At the PBE level, C₄SiSn₃ [Amm2, #38] (Imm2-type ordering) shows a V/N of 14.8 A^3/atom. At the PBEsol level, BaSrHf2O6 [P4/mmm] shows a V/N of 14.1 A^3/atom. At the PBE level, Pt2GeSi [Pmma] (+3% biaxial strain in the (001) plane) shows a density of states within about 0.2 eV of the Fermi energy of 0.200 states/eV per atom, a strain-induced change in total energy of 19.34 meV/atom and a direction-averaged in-plane stress σip (positive for tension) of 6.573 GPa. At the PBE level, O₅Ta₂ [Pmmn, #59] shows an average electron effective mass of 0.48 m0. According to PBEsol, Fe2Co4ZnSi [R-3m] has a lattice constant a of 3.942 Å, a lattice parameter c of 19.32 Å, a volumetric mass density of 8.446 g/cc and a mean nearest-neighbour (NN) spacing of 2.375 Å. At the PET-OMat-S (machine-learned potential) level, Ag₂NiSn [Pmn2₁, #31] (biaxially strained by -0.8% in the (010) plane) shows a strain-induced change in total energy of 0.468 meV/atom and a direction-averaged in-plane stress σip (positive for tension) of -0.518 GPa. At the r²SCAN level, InGa5N6 [Cm] (+3% uniaxial strain along [001]) shows a longest center-to-vertex distance in the N coordination polyhedron of 2.168 Å and a mean strain normal to the load axis of -0.579 %. According to GFN1-xTB (tight binding), SnSi5N8 [Pm] has a computed minimum vertical band gap of 1.772 eV. According to HSEsol, a sheet of PtSe₂Te₂Zr (remark: doubtful: the step to a band edge, which was taken from another method's bands, may not hold here) has an E_vac − E_VBM of 4.67 eV. According to PBE, Zn5Se4Te [I-4m2] has a V/N of 24.7 A^3/atom. At the HSE06@PBE level, zinc-blende SiGe [F-43m] (-0.8% biaxial strain in the (001) plane) shows a computed minimum vertical band gap of 2.576 eV. According to GLLB-SC, S₄TiZr [P3m1, #156] has a hole conductivity effective mass (directional harmonic mean) of 0.677 m0. At the TPSS level, B1 AgF (uniaxial strain ∥ [001]: -2.4%) shows a Fermi-surface average of vF of 2.296 10⁵ m/s. According to PBEsol, O₆Pb₂SnTi [Pmm2, #25] (remark: without LO-TO splitting) has a highest Γ-point phonon frequency of 719 cm⁻¹. According to PBEsol, anhydrite (CaO₄S) (biaxially strained by -2.4% in the (001) plane) has an average electron effective mass of 0.53 m0. At the HSE06@PBE level, CdHg₂Te₃ [C2, #5] (uniaxial strain ∥ [100]: +3%) shows a computed minimum vertical band gap of 1.310 eV. At the TPSS level, AlInSb₂ [Amm2, #38] shows a density of states within about 0.2 eV of the Fermi energy of 0.453 states/eV per atom and a Fermi-surface average of vF of 7.228 10⁵ m/s. At the HSE03 level, a sheet of Ga2Te2ClI (remark: doubtful) shows an E_vac − E_CBM of 4.10 eV. Measurements on HfO2 (monoclinic, P21/c) find a smallest direct gap of 5.61 eV (powder, 300 K, diffuse reflectance). At the HSEsol level, t-HfO₂ shows a computed minimum vertical band gap of 6.309 eV. When unstrained O6Sb2Sr (P-31m) is measured, the band gap is 5.0 eV (powder, optical). According to HSE06@PBE, O₆Sb₂Sr [P-31m, #162] (same cell size and shape as SrBi₂O₆) has a computed band gap of 3.58 eV. According to MACE-MPA-0 (machine-learned potential), Co₇Mo₃Ti₃ [R3m, #160] has a lowest zone-center optical phonon frequency (negative if imaginary) of 89.45 cm⁻¹. According to r2SCAN+D3(BJ), As₃PS₁₂Zr₂ [Pm, #6] (remark: without LO-TO splitting) has a highest Γ-point phonon frequency of 631 cm⁻¹. According to HSE06@PBE, α-BeO₄S has a computed minimum vertical band gap of 9.237 eV. At the PBEsol level, Cd₂EuPSb [P3m1, #156] shows a net magnetic moment μ of 1.39 μ_B/atom. According to HSE03, AuCl₃Cu₂ [P3m1, #156] has a computed minimum vertical band gap of 1.164 eV. According to PET-OMAD-S (machine-learned potential), Mg₂S₆TiZr [R3, #146] has a compression modulus of 75 GPa. At the PBE level, InMn₂NaTe₄ [I-42m, #121] shows an average electron effective mass of 0.93 m0. According to PBE, Si₄TiW₂Zr [Pmm2, #25] (remark: doubtful: it includes the strain energy of another functional's geometry) has a ΔHf of -0.23 eV per atom. According to AM05, Ag₆CdLi [P4/mmm, #123] has a lowest zone-center optical phonon frequency (negative if imaginary) of 85.61 cm⁻¹. According to TPSS, GeNi₃Si₂Ti₃ [P-62m, #189] (external pressure of 12 GPa) has a density of states within about 0.2 eV of the Fermi energy of 0.571 states/eV per atom. According to MACE-MPA-0 (machine-learned potential), Au₂In [I4/mmm, #139] (same cell size and shape as Au₂Al) (remark: without LO-TO splitting) has a highest Γ-point phonon frequency of 171 cm⁻¹. At the LAK level, HfN₂Zr [P-6m2, #187] (uniaxial strain ∥ [1-100]: +1%) shows a V/N of 12.2 A^3/atom.